Computed values

Calculations on Rh(Fe) in iron monoboride (FeB) (Cmcm) (1 out of 12) with PBEsol yield an a of 2.851 Å, a unit-cell parameter b of 7.404 Å, a c lattice constant of 2.996 Å, an average of the 7 shortest interatomic distances from the doping site of 2.179 Å and a volume change per atom of 2.342 %. Calculations on In₇P₆As (R3m) with r2SCAN yield an a of 4.196 Å and a c lattice constant of 71.96 Å. Calculations on CoSiGe (P4/nmm) with r2SCAN yield an a of 3.832 Å, a c lattice constant of 5.511 Å, a ρ of 6.550 g/cc, a mean nearest-neighbour (NN) spacing of 2.344 Å and an average distance d_avg from Si to the 4 nearest atoms of 2.308 Å. With PBEsol, we obtain for CeC₃O₆H₃ (R3m) an a of 10.64 Å and a c lattice constant of 4.066 Å. Experimentally, it has a = 10.706, c = 4.12 Å (296 K, diffraction). With HSE06, we obtain for Sc(V) in wolframite-type indium orthovanadate (P2/c) (1 out of 4) an a of 4.691 Å, a unit-cell parameter b of 5.803 Å, a c lattice constant of 5.340 Å, an average of the 6 shortest interatomic distances from the doping site of 2.118 Å and a volume change per atom of 10.39 %. Calculations on ordered In₀.₈Ga₀.₂N (I-4) with r2SCAN yield an a of 7.732 Å and a c lattice constant of 4.902 Å. With r²SCAN+D3(BJ), we obtain for P(Se) (site 1 of 7) in Hf₄SnS₃Se₇ (P3m1) (14.3% P substitution) an a of 3.718 Å, a c lattice constant of 30.05 Å, an average of the 3 shortest interatomic distances from the doping site of 2.579 Å and a volume change per atom of -2.224 %. Calculations on Sn(In) (next to 4 As) in In₂Al₂PAs₃ (Pmm2) (1 out of 8) with r2SCAN yield an a of 4.134 Å, a unit-cell parameter b of 8.237 Å, a c lattice constant of 5.880 Å, an average of the 4 shortest interatomic distances from the doping site of 2.672 Å and a volume change per atom of 0.823 %.